DFT results

Mg5OSe4 [I-4m2] was studied in MACE-MPA-0+D3(BJ) (machine-learned potential) (remark: without LO-TO splitting), where its highest optical phonon frequency at Γ equals 402 cm⁻¹. Within DFT-PBEsol, RuN2 [Pnnm] (at 9 GPa) (remark: without LO-TO splitting) is found to have a highest optical phonon frequency at Γ of 1040 cm⁻¹. intermetallic NiPt2 [I4/mmm] was studied in PET-OMat-S (machine-learned potential) (remark: without LO-TO splitting), where its highest optical phonon frequency at Γ equals 238 cm⁻¹. Within DFT (LDA), intermetallic Sc2Zn [I4/mmm] (remark: without LO-TO splitting) is found to have a highest optical phonon frequency at Γ of 188 cm⁻¹. Within optPBE-vdW, hexagonal InFeO3 [P63/mmc] (at 3 GPa) (remark: not the ground state; doubtful; without LO-TO splitting) is found to have a highest optical phonon frequency at Γ of 664 cm⁻¹. Within DFT-HSE06, orthorhombic CrB (+2.25% [001]/[010] shear strain) (remark: without LO-TO splitting) is found to have a highest optical phonon frequency at Γ of 848 cm⁻¹. intermetallic Au3Ag2In [P-6m2] was studied in HISS (remark: without LO-TO splitting), where its highest optical phonon frequency at Γ equals 160 cm⁻¹. Within DFT-r2SCAN, Ge2N2O [Cmc21] (uniaxial [010] strain of +3%, laterally clamped) (remark: without LO-TO splitting) is found to have a highest optical phonon frequency at Γ of 909 cm⁻¹. ordered Mg1.5Zn0.5SiO4 [Cm] (uniaxial strain ∥ [001]: +1%) was studied in rigid-ion Morse (force field) (remark: without LO-TO splitting), where its highest optical phonon frequency at Γ equals 876 cm⁻¹. Within MACE-MPA-0 (machine-learned potential), CsK3Au2Bi2 [Pm] (remark: doubtful: it relaxed to a cell whose proportions differ from the given one's by over 8%; without LO-TO splitting) is found to have a highest optical phonon frequency at Γ of 145 cm⁻¹. Within DFT-r2SCAN, ScGaIn2S6 (scandium gallium indium sulfide) [Pm] (using the ScGaBi2S6 cell parameters) (remark: without LO-TO splitting) is found to have a highest optical phonon frequency at Γ of 401 cm⁻¹. Within DFT-PBEsol, Ba2CrO4 (barium chromium oxide) [I4/mmm] (remark: without LO-TO splitting) is found to have a highest optical phonon frequency at Γ of 481 cm⁻¹. Ca2YAuO6 (calcium yttrium gold oxide) [Fm-3m] was studied in optPBE-vdW (remark: without LO-TO splitting), where its highest optical phonon frequency at Γ equals 788 cm⁻¹. AlGa3N3As [P3m1] (+2.4% [1-100]/[11-20] shear strain) was studied in DFT-PBEsol (remark: without LO-TO splitting), where its highest optical phonon frequency at Γ equals 621 cm⁻¹. Within AM05, KBr2 [C2/m] (+1.5% biaxial strain in the (100) plane) (remark: without LO-TO splitting) is found to have a highest optical phonon frequency at Γ of 209 cm⁻¹. Within rVV10, GeIBr2 [C2/m] (remark: without LO-TO splitting) is found to have a highest optical phonon frequency at Γ of 288 cm⁻¹. Within MACE-MPA-0 (machine-learned potential), CdSbP [C2] (uniaxial [100] strain of +1.5%, laterally clamped) (remark: without LO-TO splitting) is found to have a highest optical phonon frequency at Γ of 351 cm⁻¹. Within DFT-r2SCAN, KCa2InBr6 (potassium calcium indium bromide) [R3] (remark: without LO-TO splitting) is found to have a highest optical phonon frequency at Γ of 200 cm⁻¹. Within SevenNet-0 (machine-learned potential), HgTe (mercury telluride) [P42/mnm] (biaxially strained by +1.5% in the (001) plane, cell otherwise fixed) (remark: without LO-TO splitting) is found to have a highest optical phonon frequency at Γ of 120 cm⁻¹. In the lab, HgTe (zinc blende, F-43m) shows a highest zone-centre phonon of 116 cm⁻¹ (film, 1.5 K, resonant Raman scattering). Within DFT-HSE06, YP5 (yttrium phosphide) [P21/m] (remark: without LO-TO splitting) is found to have a highest optical phonon frequency at Γ of 522 cm⁻¹. Within MACE-MPA-0 (machine-learned potential), InVSe2 [P-6m2] (+0.75% shear strain between [0001] and [1-100]) (remark: without LO-TO splitting) is found to have a highest optical phonon frequency at Γ of 284 cm⁻¹. NbWTi2Si4 [Pmm2] was studied in PET-MAD-S 1.6 (machine-learned potential) (remark: without LO-TO splitting), where its highest optical phonon frequency at Γ equals 415 cm⁻¹. Within vdW-DF-C09, BaMg2H6 (barium magnesium hydride) [P4/mmm] (remark: without LO-TO splitting) is found to have a highest optical phonon frequency at Γ of 1702 cm⁻¹. Within DFT-PBEsol, intermetallic HfFe5 [F-43m] (uniaxial strain ∥ [110]: +3.6%) (remark: without LO-TO splitting) is found to have a highest optical phonon frequency at Γ of 412 cm⁻¹. Within rVV10, YClBr2 [C2/m] (+2.25% (001) biaxial strain) (remark: without LO-TO splitting) is found to have a highest optical phonon frequency at Γ of 250 cm⁻¹. Within MACE-MPA-0 (machine-learned potential), Mg2Zn3O5 [Cm] (on the lattice of Cd2Zn3O5) (remark: without LO-TO splitting) is found to have a highest optical phonon frequency at Γ of 463 cm⁻¹. Within DFT-PBEsol, 3C-AlN (uniaxial strain ∥ [111]: +1.5%) (remark: without LO-TO splitting) is found to have a highest optical phonon frequency at Γ of 646 cm⁻¹. Experimentally, AlN (F-43m) has a highest zone-centre phonon of 646 cm⁻¹ (film, infrared spectroscopic ellipsometry). Al3B2As5 [Imm2] was studied in PBE0 (remark: without LO-TO splitting), where its highest optical phonon frequency at Γ equals 622 cm⁻¹. Within PET-MAD-S 1.6 (machine-learned potential), In5GaAsPSb4 [Cm] (remark: without LO-TO splitting) is found to have a highest optical phonon frequency at Γ of 291 cm⁻¹. As2S2Te [R3m] was studied in rVV10 (remark: without LO-TO splitting), where its highest optical phonon frequency at Γ equals 265 cm⁻¹. Hf2TaNbGe2 [P-4m2] was studied in DFT-PBEsol (remark: without LO-TO splitting), where its highest optical phonon frequency at Γ equals 277 cm⁻¹. RbZnSb (rubidium zinc antimonide) [P63/mmc] was studied in DFT-PBEsol (remark: without LO-TO splitting), where its highest optical phonon frequency at Γ equals 204 cm⁻¹.